Computed values

With revM11, we obtain for MgZn3S4 in P3m1 a calculated VBM–CBM gap of 8.47 eV. Experimentally, Zn0.75Mg0.25S (alloy, P63mc) has a band gap of 3.95 eV (film, 300 K, optical transmission).
Calculations on Zn2MnBa2As2O2 in I4/mmm ((001)-plane biaxial strain: -1%) with r²SCAN+rVV10 yield a calculated VBM–CBM gap of 0.00 eV.
With r²SCAN, we obtain for CuPtSr2P2 in Amm2 a calculated VBM–CBM gap of 0.00 eV.
Calculations on Zn2BeSSe2 in Imm2 with HSE06 yield a calculated VBM–CBM gap of 3.17 eV.
Calculations on full-Heusler AuBa2Sb with M08-HX yield a calculated VBM–CBM gap of 2.79 eV.
With HSE06, we obtain for V2ZnO6 in Amm2 a calculated VBM–CBM gap of 3.40 eV. In experiments on V2ZnO6 (C2/m), the band gap is 2.09 eV (powder, diffuse reflectance).
With HSE12, we obtain for WK2O4 in I-42m a calculated VBM–CBM gap of 6.41 eV.
With HISS, we obtain for La2PtSe in R-3m a calculated VBM–CBM gap of 0.00 eV.
With GGA-PBEsol, we obtain for GaCuZr4 in I422 a calculated VBM–CBM gap of 0.00 eV.
Calculations on InHg2AuTe4 in I-42m with HSE06 yield a calculated VBM–CBM gap of 0.00 eV.
Calculations on TiN in P-6m2 (fixed MoN cell) with HSE06 yield a calculated VBM–CBM gap of 0.00 eV. In the lab, unstrained TiN (phase not stated) shows a band gap of 0 eV (metallic, no gap).
With HSE06, we obtain for Ag4SiGeO6 in Cm a calculated VBM–CBM gap of 1.15 eV.
Calculations on FeHfS2 in P-31m with HSE06 (remark: not the ground state) yield a calculated VBM–CBM gap of 0.00 eV.
Calculations on CdMgO2 in R-3m (under biaxial strain of +2% in the (0001) plane, other dimensions fixed) with GGA-PBEsol yield a calculated VBM–CBM gap of 1.19 eV.
With DSH, we obtain for In2Sr2O5 in I-42m (fixed Ba2In2O5 cell) a calculated VBM–CBM gap of 4.08 eV.
Calculations on Al6InSb3As4 in C2/m (external pressure of 4 GPa) with HSE06 yield a calculated VBM–CBM gap of 0.00 eV.
With HSE06, we obtain for Rb3AuCl2 in I4/mmm a calculated VBM–CBM gap of 3.45 eV.
With HSEsol, we obtain for PdHfHg in P4/nmm a calculated VBM–CBM gap of 0.00 eV.
With DD-r²SCANH, we obtain for PtTiO4 in I4_1md (fixed SnPtO4 cell) a calculated VBM–CBM gap of 1.85 eV.
Calculations on Ca6ZrSe8 in Fm-3m (-2.4% biaxial strain in the (111) plane) with HSE06 yield a calculated VBM–CBM gap of 2.38 eV.
Calculations on AlIn5P4As2 in P3m1 (fixed In5AlP4Sb2 cell) with r²SCAN+D4 yield a calculated VBM–CBM gap of 0.38 eV.
With HSE06, we obtain for ZnHgCd2S4 in Cm a calculated VBM–CBM gap of 1.73 eV.
With rVV10, we obtain for β-KrF2 (external pressure of 1.5 GPa) a calculated VBM–CBM gap of 2.10 eV.
Calculations on PtK2S2 in Cmc2_1 (external pressure of 3 GPa) with HSE06 yield a calculated VBM–CBM gap of 2.51 eV.